Calculated properties

SCAN run on BeCd3Te4 (P-43m) (remark: doubtful: it includes the strain energy of another functional's geometry) finished: E_form = -0.4 eV atom⁻¹
HSE06 run on tetragonal NbRuCo2 (P4/mmm), +3% shear strain between [001] and [110] (remark: without LO-TO splitting) finished: highest Γ-point phonon frequency = 266 cm-1
GFN1-xTB (tight binding) run on cubic titanium carbide finished: V/N = 10 Å³/atom [measured: volume = 10.13 Å³/atom (diffraction)]
LDA run on tetragonal Zr8CuAgGa2 (P422) finished: near-Fermi-level density of states (DOS, window half-width ≈ 0.4 eV) = 1.145 states/eV per atom
PBEsol run on orthorhombic Au3Zn2Al (Cmmm), at 7.5 GPa finished: near-Fermi-level density of states (DOS, window half-width ≈ 0.2 eV) = 0.204 states/eV per atom
PET-OMat-S (machine-learned potential) run on trigonal AlB2P2Sb (P3m1) finished: bulk modulus = 100 GPa
WC run on cubic Cs2RbRhCl6 (Fm-3m) finished: V/N = 31 Å³/atom
revTPSS run on L10 AuCu (P4/mmm), -2.4% uniaxial strain along [001], other dimensions held (remark: doubtful: the k-mesh, or the interpolation on it, may be too coarse) finished: elastic strain energy = 7.897 meV atom⁻¹, uniaxial stress (tension positive) = -5.042 GPa
r2SCAN+D3(BJ)-ATM+SOC run on trigonal MgYIr2Ga2 (P-3m1), -2% biaxial strain in the (0001) plane finished: V/N = 17 Å³/atom
r2SCAN run on monoclinic HgTl2PbCl4 (C2/m), -2% biaxial strain in the (100) plane (remark: without LO-TO splitting) finished: highest Γ-point phonon frequency = 200 cm-1
PET-OMat-S (machine-learned potential) run on monoclinic ordered LiAl0.5Ga0.5I4 (C2) finished: E_form = -1.0 eV atom⁻¹
PBEsol run on tetragonal LaZn3Ge (I4mm) finished: direction-averaged ρλ = 23.51 10⁻¹⁶ Ω m², basal-plane ρλ = 19.77 10⁻¹⁶ Ω m², ρ0 × λ (∥ c) = 37.75 10⁻¹⁶ Ω m², polycrystalline Poisson's ratio ν (Hill average) = 0.239, polycrystalline longitudinal sound velocity = 4.633 km/s, polycrystalline shear wave velocity = 2.712 km/s